Simulation summary

## MoFeLaBaO₆ in P-42c
r²SCAN+U results
highest magnetic moment on any atom: 3.96 Bohr magnetons
saturation magnetization: 0.00 T
magnetic energy difference ΔE = E_other − E_FM (lowest-energy other order): -137.6 meV per magnetic atom

## FeCuYO₄ in P2/m
r²SCAN+U results
highest magnetic moment on any atom: 3.84 Bohr magnetons
saturation magnetization: 0.00 T
magnetic energy difference ΔE = E_other − E_FM (lowest-energy other order): -56 meV per magnetic atom

## TlFeO2 in R32
r²SCAN+U results
highest magnetic moment on any atom: 3.67 Bohr magnetons
saturation magnetization: 0.00 T
magnetic energy difference ΔE = E_other − E_FM (lowest-energy other order): -316 meV per magnetic atom

## NiP₂Se₇ in P-1
r²SCAN+rVV10 results
highest magnetic moment on any atom: 1.32 Bohr magnetons
saturation magnetization: 0.00 T
magnetic energy difference ΔE = E_other − E_FM (lowest-energy other order): -7 meV per magnetic atom

## CuMnAs in P4/nmm
DFT (r2SCAN) results
highest magnetic moment on any atom: 3.90 Bohr magnetons
saturation magnetization: 0.00 T
magnetic energy difference ΔE = E_other − E_FM (lowest-energy other order): -350 meV per magnetic atom
experimental value: CuMnAs (tetragonal Cu2Sb type, P4/nmm): ordered moment 3.6 μB (film, for Mn, 300 K, neutron diffraction)

## SnCo₂Fe₂Ti₂Ge in P4mm
DFT (r2SCAN) results
highest magnetic moment on any atom: 1.61 Bohr magnetons
saturation magnetization: 0.00 T
spin polarization ratio at the Fermi energy (absolute value): 0.00 %
magnetic energy difference ΔE = E_other − E_FM (lowest-energy other order): -60 meV per magnetic atom

## Zr2CrAg in Fm-3m
DFT (r2SCAN) results
highest magnetic moment on any atom: 3.51 Bohr magnetons
saturation magnetization: 0.34 T
spin polarization ratio at the Fermi energy (absolute value): 26 %
magnetic energy difference ΔE = E_other − E_FM (lowest-energy other order): 156 meV per magnetic atom

## CaOs2O6 in Pnma
r²SCANh results
highest magnetic moment on any atom: 1.16 Bohr magnetons
saturation magnetization: 0.00 T

## Sn₂Ru₃Mn₃Ge in P-62m
DFT (r2SCAN) results
highest magnetic moment on any atom: 3.91 Bohr magnetons
saturation magnetization: 1.05 T
spin polarization ratio at the Fermi energy (absolute value): 35 %
magnetic energy difference ΔE = E_other − E_FM (lowest-energy other order): 64 meV per magnetic atom

## Ti5VCrBi in Pmm2
DFT-PBEsol results
highest magnetic moment on any atom: 1.51 Bohr magnetons
saturation magnetization: 0.12 T
spin polarization ratio at the Fermi energy (absolute value): 6 %
magnetic energy difference ΔE = E_other − E_FM (lowest-energy other order): 13 meV per magnetic atom

## FePtGe2 in Pmc21
DFT (r2SCAN) results
highest magnetic moment on any atom: 2.13 Bohr magnetons
saturation magnetization: 0.00 T
spin polarization ratio at the Fermi energy (absolute value): 0.00 %
magnetic energy difference ΔE = E_other − E_FM (lowest-energy other order): -26 meV per magnetic atom

## MnCoAsF in Pmmn
r²SCAN+rVV10 results
highest magnetic moment on any atom: 3.91 Bohr magnetons
saturation magnetization: 0.00 T
spin polarization ratio at the Fermi energy (absolute value): 0.00 %
magnetic energy difference ΔE = E_other − E_FM (lowest-energy other order): -9 meV per magnetic atom

## V₄Ni₃CuTe₈ in Pm
r²SCAN+rVV10 results
remark: the magnetic order is undecided
highest magnetic moment on any atom: 1.70 Bohr magnetons
saturation magnetization: 0.17 T
spin polarization ratio at the Fermi energy (absolute value): 68 %
magnetic energy difference ΔE = E_other − E_FM (lowest-energy other order): 0.0 meV per magnetic atom

## AlNbIrTe5 in P21/m
r²SCAN+rVV10 results
remark: the magnetic order is undecided
highest magnetic moment on any atom: 0.05 Bohr magnetons
saturation magnetization: 0.00 T
spin polarization ratio at the Fermi energy (absolute value): 4 %
magnetic energy difference ΔE = E_other − E_FM (lowest-energy other order): 1 meV per magnetic atom

## TcMnF₆ in P2/c
DFT (r2SCAN) results
highest magnetic moment on any atom: 4.03 Bohr magnetons
saturation magnetization: 0.00 T
magnetic energy difference ΔE = E_other − E_FM (lowest-energy other order): -57 meV per magnetic atom

## Mn₄CN in I-4m2
r²SCAN+rVV10 results
highest magnetic moment on any atom: 3.13 Bohr magnetons
saturation magnetization: 0.03 T
spin polarization ratio at the Fermi energy (absolute value): 1 %
magnetic energy difference ΔE = E_other − E_FM (lowest-energy other order): -103 meV per magnetic atom

## Co3TiS5 in C2/m
r²SCAN+rVV10 results
highest magnetic moment on any atom: 1.96 Bohr magnetons
saturation magnetization: 0.00 T
spin polarization ratio at the Fermi energy (absolute value): 0.00 %

## TcTiO₄ in P-42₁m
r²SCAN+U results
highest magnetic moment on any atom: 1.59 Bohr magnetons
saturation magnetization: 0.00 T
magnetic energy difference ΔE = E_other − E_FM (lowest-energy other order): -106 meV per magnetic atom

## GeRu₂O₇ in P2₁/m
r²SCAN+rVV10 results
highest magnetic moment on any atom: 1.05 Bohr magnetons
saturation magnetization: 0.00 T

## Be₂Cu₃O₅ in P4₂/mmc
hybrid DFT (HSE06) results
highest magnetic moment on any atom: 0.70 Bohr magnetons
saturation magnetization: 0.00 T
magnetic energy difference ΔE = E_other − E_FM (lowest-energy other order): -9 meV per magnetic atom

## Fe₂Ca₃B₄C₄P₂ in Ccce
DFT (r2SCAN) results
highest magnetic moment on any atom: 2.38 Bohr magnetons
saturation magnetization: 0.00 T
spin polarization ratio at the Fermi energy (absolute value): 0.00 %
magnetic energy difference ΔE = E_other − E_FM (lowest-energy other order): -202.3 meV per magnetic atom

## Tm2B31C4 in P-3m1
DFT (r2SCAN) results
remark: 4f moments left out
highest magnetic moment on any atom: 0.27 Bohr magnetons
saturation magnetization: 0.00 T
spin polarization ratio at the Fermi energy (absolute value): 0.00 %
magnetic energy difference ΔE = E_other − E_FM (lowest-energy other order): -11 meV per magnetic atom

## ThCo2 in P4332
DFT (r2SCAN) results
highest magnetic moment on any atom: 1.40 Bohr magnetons
saturation magnetization: 0.41 T
spin polarization ratio at the Fermi energy (absolute value): 10 %
magnetic energy difference ΔE = E_other − E_FM (lowest-energy other order): 50 meV per magnetic atom

## AlGaNi₂S₅ in C2/m
r²SCAN+rVV10 results
highest magnetic moment on any atom: 1.27 Bohr magnetons
saturation magnetization: 0.00 T